We ran PET-OMat-S (machine-learned potential) on PtNi₅ in Pmmm (-1% [001] uniaxial strain) and found that its atomic volume is 11.7 Å3/atom.
We ran PBE on TiNb₃C₂N₂ in P3m1 ((0001)-plane biaxial strain: -0.5%) and found that its atomic volume is 10.9 Å3/atom.
When CaCH2O3Cl (C2/m) is measured, the volume is 11.88 Å³/atom (diffraction). We ran PBEsol on novgorodovaite (CaCH₂O₃Cl) and found that its atomic volume is 11.6 Å3/atom.
When CdZn₄Se₅ in I4̄m2 ((001)-plane biaxial strain: -2.4%) is calculated with LDA, the atomic volume is 22.4 Å3/atom.